formula & space group & system & method & volume per atom [Å^3/atom] & experiment \\
\hline
Cr$_2$NbVO$_8$ & P2/m, no. 10 & - & MACE-MPA-0 (machine-learned potential) & 10.8 & - \\
CBr$_3$F & Pnma, no. 62 & at 1.5 GPa & HSE06+D3(BJ) & 23.1 & - \\
Li$_4$SnSiS$_6$ & P1, no. 1 & +1.5% uniaxial strain along [100] & PBEsol & 20.6 & - \\
MgCu$_2$SnTe$_4$ & I-42m, no. 121 & - & PBEsol & 29.4 & - \\
CuNi$_2$AuIn$_2$ & Cmmm, no. 65 & -1.5% uniaxial strain along [001] & PBEsol & 16.6 & - \\
CSe$_2$ & P4$_2$/mnm, no. 136 & at 0.5 GPa, started as P42/mnm & LDA & 24.8 & - \\
SnPbSi$_6$C$_4$Ge$_4$ & Amm2, no. 38 & - & r2SCAN & 16.8 & - \\
MgZn$_4$STe$_4$ & I-4m2, no. 119 & +1.5% uniaxial strain along [110] & SevenNet-0 (machine-learned potential) & 28.5 & - \\
Ba$_3$SiS$_4$O & R3m, no. 160 & at 2 GPa & PBEsol+D3 & 25.7 & - \\
C$_3$H$_3$N$_7$O$_3$ & P-1, no. 2 & -0.8% biaxial strain in the (100) plane & r2SCAN+D3(BJ) & 10.5 & unstrained C3H3N7O3 (P-1): volume 10.86 Å³/atom (150 K, diffraction) \\
Pd$_3$Pt$_2$Ni$_3$ & R3m, no. 160 & at 8 GPa & EAM (force field) & 12.9 & - \\
tetragonal SrSnO$_3$ & I4/mcm, no. 140 & at 3 GPa & PET-OMat-S (machine-learned potential) & 13.5 & SrSnO3 (Pnma) at ambient pressure: volume 13.07 Å³/atom (diffraction) \\